DFT results

MACE-MPA-0 (machine-learned potential) predicts that ordered Ga0.375Al0.625P0.875As0.125 (R3m) has a lowest zone-center optical phonon frequency (negative if imaginary) of 41.32 cm⁻¹. PBEsol gives FeSc2C2 (C2/m) a formation energy per atom of -0.45 eV atom⁻¹. vdW-DF2 gives MnPt6Co4Fe (Pmm2) a density of states within about 0.4 eV of the Fermi energy of 1.162 states/eV per atom, an electron spin polarization in an energy window around EF of -30.03 % and a maximum spin magnetic moment on a single atom of 3.166 Bohr magnetons. MACE-MPA-0 (machine-learned potential) predicts that BiZr2Sb3 (Fmm2) has a lowest zone-center optical phonon frequency (negative if imaginary) of 28.10 cm⁻¹. PBEsol predicts that ordered HfCo2Mg0.5Zn0.5 (Amm2) has a density of states within about 0.2 eV of the Fermi energy of 0.498 states/eV per atom. PBEsol predicts that ZnPd6Ta (P4/mmm) (P = 12 GPa) (remark: doubtful) has a density of states within about 0.2 eV of the Fermi energy of 0.410 states/eV per atom. r2SCAN gives Mo3Ru3Ga2 (R3m) (remark: doubtful: the average over energy may be far from the value at the Fermi level itself, and can even change the other way) a density of states within about 0.2 eV of the Fermi energy of 0.337 states/eV per atom. HSE06+D3 gives C7H7BrN2S (P-1) (P = 1 GPa) a unit-cell parameter a of 5.218 Å, a b-axis lattice constant of 8.443 Å, a lattice parameter c of 9.311 Å, a calculated density of 1.922 g/cm^3, a mean nearest-neighbor separation of 1.189 Å and a minimum first-shell coordination distance d_min of Br of 1.885 Å. As measured, C7H7BrN2S (P-1) has a = 5.531, b = 8.532, c = 9.425 Å (single crystal, 100 K, single-crystal X-ray diffraction, on the paper's own axes). WC predicts that PdTl2F3Cl (Amm2) has a Hill-averaged shear modulus GH of 9.85 GPa, a Young's modulus (Voigt–Reuss–Hill average) of 26.17 GPa, a VRH Poisson's ratio of 0.329, a speed of sound (longitudinal, polycrystalline) of 2.395 km/s and a transverse acoustic velocity vT in polycrystalline form of 1.209 km/s. PBEsol gives Pt8TaZr (Cmmm) (remark: doubtful: the k-mesh, or the interpolation on it, may be too coarse) a density of states within about 0.2 eV of the Fermi energy of 1.174 states/eV per atom. LDA gives CaTiBr5 (C2/c) a net magnetic moment μ of 0.14 Bohr magnetons per atom. BLYP predicts that Na2SiSe3 (Cmc21) has a harmonic mean of the directional hole effective masses of 1.064 mₑ. G0W0+BSE gives CoCl2 (Fm-3m) (remark: not the ground state) an exciton binding energy (lowest direct state) of 2.845 eV. PBEsol predicts that Ag2Mn (C2/m) (ε_biax = +1% in the (010) plane) has a net magnetic moment μ of 0.00 Bohr magnetons per atom. r2SCAN gives LaPd (P63/mmc) a formation energy per atom of -0.78 eV atom⁻¹. When LaPd (Cmcm) is measured, the formation enthalpy is -150 kJ/mol (298 K, high temperature calorimetry). MACE-MPA-0 (machine-learned potential) gives CoOs4Hf5 (P4/mmm) a Hill-averaged shear modulus GH of 97.51 GPa, a Young's modulus (Voigt–Reuss–Hill average) of 253.3 GPa, an elastic constant C11 of 355.0 GPa, an elastic constant C12 of 145.8 GPa, an elastic constant C13 of 143.4 GPa and an elastic constant C33 of 319.1 GPa. LDA gives PtSnTiSe6 (R3) (constrained to the TiSnPtS6 lattice) a density of states within about 0.2 eV of the Fermi energy of 0.260 states/eV per atom. SG4 gives Mo2Cr4Ti (R-3m) a cell volume per atom of 13.0 Å^3/atom. r2SCAN predicts that Mo5Ti2 (I4/mmm) has a density of states within about 0.2 eV of the Fermi energy of 0.779 states/eV per atom, a Hill-averaged shear modulus GH of 84.81 GPa, a Young's modulus (Voigt–Reuss–Hill average) of 224.5 GPa, an elastic constant C11 of 383.1 GPa, an elastic constant C12 of 137.6 GPa and an elastic constant C13 of 135.0 GPa. PET-OMat-S (machine-learned potential) gives AgCo2RhSc4 (R-3m) a cell volume per atom of 17.0 Å^3/atom. HSE06 gives SnCaCl6 (R-3) a theoretical minimum direct energy gap of 4.341 eV, a Hill-averaged shear modulus GH of 11.94 GPa, a Young's modulus (Voigt–Reuss–Hill average) of 29.22 GPa, an elastic constant C11 of 29.89 GPa, an elastic constant C12 of 4.56 GPa and an elastic constant C13 of 14.21 GPa. PET-OMat-S (machine-learned potential) predicts that Sn2PbSe2Te (Cmc21) has a cell volume per atom of 31.8 Å^3/atom. HSE06 gives TiTa2 (P63/mmc) a cell volume per atom of 18.6 Å^3/atom. LDA predicts that AlInSi2S6 (P312) has a harmonic mean of the directional hole effective masses of 1.689 mₑ.